DFT results

DFT-PBE predicts that trigonal BaSi2 (P-3m1) (remark: without LO-TO splitting) has a highest zone-center phonon of 390 cm⁻¹. In experiments on BaSi2 (orthorhombic, Pnma), the highest zone-centre phonon is 486 cm⁻¹ (film, Raman microscopy).
MACE-MPA-0 (machine-learned potential) predicts that BaSrZr2O6 (I-42m) (remark: without LO-TO splitting) has a highest zone-center phonon of 745 cm⁻¹.